{"formula": "IrRu5", "sg": "Cmmm, orthorhombic", "case": "P = 12 GPa", "xc": "r²SCAN", "atomic volume [Å^3/atom]": 13.3}
{"formula": "Sc2LiAgTe4", "sg": "Ima2, orthorhombic", "xc": "MS2", "direction-averaged hole mass m_h (harmonic mean) [m_0]": 0.427}
{"formula": "PbCu3O4", "sg": "Pc, monoclinic", "xc": "SevenNet-0 (machine-learned potential)", "remark": "doubtful: it relaxed to a cell whose proportions differ from the given one's by over 8%; without LO-TO splitting", "highest Γ-point phonon frequency [cm-1]": 410}
{"formula": "Hf2Zr2Se7Te", "sg": "Cm, monoclinic", "case": "P = 3 GPa", "xc": "rVV10", "calculated bandgap energy [eV]": 0.00}
{"formula": "Sc3Hf2N4", "sg": "R-3m, rhombohedral", "xc": "r2SCAN-L", "density of states N(E) averaged over approximately E_F ± 0.2 eV [states/eV per atom]": 0.332}
{"formula": "Ba4YSbO8", "sg": "Cmmm, orthorhombic", "xc": "r²SCAN", "formation energy from the elements [eV per atom]": -2.97}
{"formula": "In4N2AsSb", "sg": "Pmm2, orthorhombic", "xc": "LDA", "density of states N(E) averaged over approximately E_F ± 0.2 eV [states/eV per atom]": 0.230}
{"formula": "foordite (SnNb2O6)", "xc": "r²SCAN", "formation energy from the elements [eV per atom]": -2.64}
{"formula": "HfW2N", "sg": "P4/nmm, tetragonal", "case": "with the lattice vectors of HfTa2N", "xc": "r²SCAN", "density of states N(E) averaged over approximately E_F ± 0.2 eV [states/eV per atom]": 0.500, "G_H [GPa]": 108.3, "Hill Young's modulus E_H [GPa]": 275.4, "elastic tensor component C11 [GPa]": 358.4, "elastic tensor component C12 [GPa]": 112.4, "elastic tensor component C13 [GPa]": 125.2}
{"formula": "Ca2AsI", "sg": "P3m1", "case": "+3.38% shear strain between [0001] and [1-100]", "xc": "r²SCAN", "remark": "doubtful", "direction-averaged hole mass m_h (harmonic mean) [m_0]": 1.086}
{"formula": "SnS2", "sg": "P21/c, monoclinic", "xc": "rev-vdW-DF2", "atomic volume [Å^3/atom]": 27.1}
{"formula": "Pt3SeS3Te2", "sg": "P3m1, trigonal", "case": "P3m1 ordered phase, 67% dissimilar pairs", "xc": "r2SCAN+D3(BJ)", "atomic volume [Å^3/atom]": 20.3}
{"formula": "BaF2", "sg": "P4/nmm, tetragonal", "xc": "r2SCAN+D3(BJ)-ATM+SOC", "atomic volume [Å^3/atom]": 17.9, "observed": "BaF2 (Fm-3m): volume 19.86 Å³/atom (diffraction)"}
{"formula": "pavonite (AgBi3S5)", "case": "+3% equibiaxial strain in (100)", "xc": "r²SCAN", "atomic volume [Å^3/atom]": 25.7, "observed": "unstrained AgBi3S5 (C2/m): volume 24.46 Å³/atom (diffraction)"}
{"formula": "Tl2HCl", "sg": "P4/mmm, tetragonal", "xc": "PET-OMAD-S (machine-learned potential)", "formation energy from the elements [eV per atom]": -0.16}
{"formula": "Mg2LaTaO6", "sg": "R-3, rhombohedral", "xc": "SevenNet-l3i5 (machine-learned potential)", "G_H [GPa]": 68.86, "Hill Young's modulus E_H [GPa]": 177.5, "elastic tensor component C11 [GPa]": 243.8, "elastic tensor component C12 [GPa]": 101.0, "elastic tensor component C13 [GPa]": 84.32, "elastic tensor component C33 [GPa]": 236.9}